First-principles data

SrPd2In (P63/mmc), -0.5% uniaxial strain along [11-20] | PBEsol | mean density of states in a window of roughly ±0.2 eV centred on EF 0.473 states/eV per atom | elastic strain energy 0.122 meV atom⁻¹ | uniaxial stress σ (positive in tension) -0.375 GPa
Ba2SrY4O9 (R3) | r²SCAN | mass density 5.331 g/cm^3 | mean nearest-neighbor separation 2.297 Å | unit-cell edge length a 6.043 Å | length of lattice vector c 25.47 Å | Sr–neighbour distance averaged over the 3 closest atoms 2.505 Å | Ba–neighbour distance averaged over the 3 closest atoms 2.648 Å
SrCa3Ru4P4 (I4mm) | PBEsol (remark: doubtful: the cell and its end members may not have kept one structure) | enthalpy of mixing ΔH_mix from the P4/nmm end members SrRuP and CaRuP 6.521 meV atom⁻¹
Ba2AuCu2 (R-3m), on the lattice of Ba2RhCu2 | HSE06 | calculated electronic band gap 0.00 eV
RhAg (Pm-3m) | HSE12 | mean density of states in a window of roughly ±0.2 eV centred on EF 0.511 states/eV per atom | near-EF spin polarization -72.39 % | largest on-site spin moment 1.276 μB
TiMoNiAl (F-43m) | PBEsol | bulk modulus B0 175 GPa
Mg3CuGa2Al3 (P-62m) | r²SCAN (remark: doubtful: two programs disagree under PBEsol) | length of lattice vector c 3.929 Å
CaCd3Zn (I4mm) | SevenNet-0 (machine-learned potential) | formation energy from the elements -0.22 eV/atom
La6Sb2Se3S (C2) | HSE06 | formation energy from the elements -1.99 eV/atom
Li2TlAsS4 (I-42m) | PBEsol | modulus of rigidity (Hill average) 14.22 GPa | modulus of elasticity (Hill average) 36.98 GPa | second-order elastic constant C11 60.80 GPa | second-order elastic constant C12 33.18 GPa | second-order elastic constant C13 19.04 GPa
Ga5Al3Sb8 (R3m) | PBEsol (remark: without LO-TO splitting) | ω_max(Γ) 325 cm⁻¹
SrNiSn3 (I4mm) | HSE06 | mean density of states in a window of roughly ±0.2 eV centred on EF 0.285 states/eV per atom
Mg2La2Ag2Si3Ge (C2) | r²SCAN | volume 20.7 Å³/atom
MgZn2SeTe2 (P3m1) | PBEsol | hole effective mass mh* harmonically averaged over directions 0.236 m_e | modulus of rigidity (Hill average) 18.24 GPa | modulus of elasticity (Hill average) 48.47 GPa | second-order elastic constant C11 75.32 GPa | second-order elastic constant C12 32.20 GPa
3R graphite (C) | r2SCAN+rVV10 (remark: without LO-TO splitting) | ω_max(Γ) 1588 cm⁻¹; vs measured: C (diamond, Fd-3m): highest zone-centre phonon = 1331 cm⁻¹ (Raman)
La4AgAl (P4/mmm) | PBEsol | calculated electronic band gap 0.00 eV
Ba2SrIn2P4 (C2/m) | HSE06 | calculated electronic band gap 1.11 eV
Si2Al3 (R-3m) | SevenNet-0 (machine-learned potential) | volume 15.5 Å³/atom
TeS (P63/mmc) | r²SCAN (remark: doubtful) | Fermi velocity averaged over the Fermi surface 6.642 10⁵ m/s
TeAsCl (P63mc), -2.4% [1-100] uniaxial strain | PET-MAD-S 1.6+D3(BJ) (machine-learned potential) | lowest optical-branch frequency at the BZ center (negative for an imaginary mode) 26.41 cm⁻¹
La2NiZn (Amm2), under an applied pressure of 3 GPa | PBEsol+DMFT | long-time d-shell moment in the paramagnet (maximum over sites) 0.050 μB | maximum equal-time d-shell moment 1.006 μB | ratio of the quasiparticle effective mass to the band mass 1.062
In3AlP3As (Pmm2) | PBEsol+D3 | calculated smallest valence-to-conduction band gap at the same k-point 0.718 eV
Na5H3F2 (C2/m) | r²SCAN | effective mass of electrons 0.71 m_e
LuAuF6 (R-3) | SevenNet-l3i5 (machine-learned potential) (remark: doubtful: it relaxed to a cell whose proportions differ from the given one's by over 8%) | formation energy from the elements -2.49 eV/atom
SrCa2In2As4 (C2/m) | PBEsol | volume 28.3 Å³/atom
MgBeSn2P2As2 (P1) | SevenNet-0 (machine-learned potential) | formation energy from the elements -0.25 eV/atom
Y2Ir3Cu (R-3m) | PBEsol | second-order elastic constant C33 293.6 GPa | second-order elastic constant C44 60.59 GPa | Drude ħω_p (rms average over x, y and z) 3.997 eV | basal-plane Drude plasma energy ħω_p 4.004 eV | unscreened plasma frequency along c 3.984 eV | ρ0λ averaged over transport directions 11.82 10⁻¹⁶ Ω m²
Na2SnTeO6 (R3) | PBEsol | lowest optical-branch frequency at the BZ center (negative for an imaginary mode) 138.2 cm⁻¹ | average electronic part of the relative permittivity 3.349 | directionally averaged long-wavelength refractive index 1.830 | birefringence Δn (ne − no) -0.228
YBiS3 (P21/m) | DD-r2SCANH | calculated electronic band gap 1.77 eV
Mg2SnGe2O8 (C2/m) | PBEsol+D3(BJ) | effective mass of electrons 0.31 m_e
SrO2 (Cmcm) | r²SCAN (remark: without LO-TO splitting) | ω_max(Γ) 888 cm⁻¹; vs measured: SrO2 (I4/mmm): highest zone-centre phonon = 865 cm⁻¹ (powder, Raman)
Cd4MgS4Se (R3m), +2.4% biaxial strain parallel to (11-20), zero out-of-plane strain | r²SCAN | elastic strain energy 11.54 meV atom⁻¹ | mean in-plane stress (negative in compression) 2.874 GPa